* In3BP3As (Cm): GGA-PBEsol (remark: without LO-TO splitting) highest-frequency Γ mode without LO–TO splitting 681 cm⁻¹
* BiFeO$_{3}$ (R$\bar{3}$c): GGA-PBEsol (remark: doubtful) mean atomic volume 11.2 Å³ per atom; vs experiment: BiFeO3 (R3c): volume 12.48 Å³/atom (diffraction)